| Compound | Symmetry | Case | Method | Volume [Å³/atom] | experiment |
|---|---|---|---|---|---|
| PbSeS12 | Cm | - | GGA-PBE | 33.7 | - |
| Rb2LiCoF6 | R-3m | - | r²SCAN+U | 13.8 | - |
| Ti2IrH2 | I4/mmm | - | rev-vdW-DF2 | 10.2 | - |
| Mo2CH | R-3m | - | r²SCAN | 9.5 | - |
| V3Os5Si | P-31m | - | r²SCAN | 13.4 | - |
| Na4Li6Cr5F24 | I4_1/a | - | r²SCAN+U | 10.8 | - |
| Th2IrGa3 | Pmma | no spin | GGA-PBE | 21.9 | - |
| TaCoGe | F-43m | - | GGA-PBE | 15.5 | - |
| CsLuO2 | P4/nmm | - | r²SCANh | 20.8 | - |
| Pt5Cu4Sb | C2/m | - | r²SCAN | 14.4 | - |
| NaLu3Ni2Ge6 | P6/mmm | - | r²SCAN | 19.1 | - |
| dicobalt arsenide | P-62m | - | r²SCAN | 12.1 | volume 12.40 Å³/atom (diffraction) |